Task: estimate the PET-OMat-S (machine-learned potential) result for ZrMoPt4Si6 (Pm).
Answer: softest optical mode frequency at q = 0 (negative if unstable) 33.11 1/cm

Task: estimate the DFT-PBEsol result for cubic BrCu4N (P-43m).
Answer: volume per atom 17.3 Å³ per atom

Q: What does DFT-PBEsol give for phenacite-type Ge3N4 (remark: doubtful: it includes the strain energy of another functional's geometry)?
A: The E_form is -0.19 eV per atom.
In experiments on Ge3N4 (phase not stated), the formation enthalpy is -65.3 kJ/mol (298 K).

Q: What does DFT-PBEsol give for trigonal AsBrCa2 (P3m1) (using the Cd2AsBr cell parameters)?
A: The theoretical VBM–CBM gap is 0.72 eV.

Q: What does DFT-PBEsol give for Sr2TiNbO6 (P4/mmm) (+2.4% uniaxial strain along [001])?
A: The DOS within ~0.2 eV of EF is 0.194 states/eV per atom, the strain energy is 6.364 meV/atom and the uniaxial tensile stress (negative in compression) is 6.728 GPa.

Q: What does DFT-PBE give for cuprite Cu2O (ε_biax = -1.2% in the (111) plane)?
A: The a is 4.305 Å, the volumetric mass density is 5.960 g cm⁻³, the mean nearest-neighbour distance is 1.864 Å, the minimum distance from Cu to its nearest neighbors is 1.863 Å, the d_max from Cu to its first coordination shell is 1.868 Å and the perpendicular strain ε⊥ along the (111) normal is 2.121 %.
As measured, unstrained Cu2O (cubic, Pn-3m) has a = 4.26 Å and a density of 6 g/cm³.

Q: What does SevenNet-l3i5 (machine-learned potential) give for Ti7NiSi8 (Pm) (+2.4% biaxial strain in the (001) plane, other dimensions held)?
A: The strain energy is 17.05 meV/atom and the mean in-plane stress σ∥ (positive = tensile) is 7.328 GPa.

Q: What does SevenNet-l3i5 (machine-learned potential) give for NdNiO3 (Pm-3m) (at 3 GPa)?
A: The volume per atom is 11.0 Å³ per atom.
When NdNiO3 (Pnma) at ambient pressure is measured, the volume is 11.03 Å³/atom (diffraction).

Q: What does DFT (r2SCAN) give for PbSrTi2O6 (P4/mmm) (at 10 GPa)?
A: The volume per atom is 11.6 Å³ per atom.

Task: estimate the PBE+D3(BJ) result for WMoSe3Te (P3m1).
Answer: theoretical smallest direct gap 1.328 eV

Task: estimate the PET-OMat-S (machine-learned potential) result for trigonal Ga2H2Pb (P-3m1).
Answer: elastic tensor component C44 17.94 GPa, ν_VRH 0.383, polycrystalline P-wave velocity 2.744 km/s, transverse acoustic velocity vT in polycrystalline form 1.195 km/s and Debye temperature ΘD from the average sound velocity 158.6 K

Q: What does PET-OMat-S (machine-learned potential) give for tetragonal Ge3Si2Sn (I-4m2) (ε_biax = +1.5% in the (001) plane)?
A: The strain energy is 3.332 meV/atom and the mean in-plane stress σ∥ (positive = tensile) is 1.414 GPa.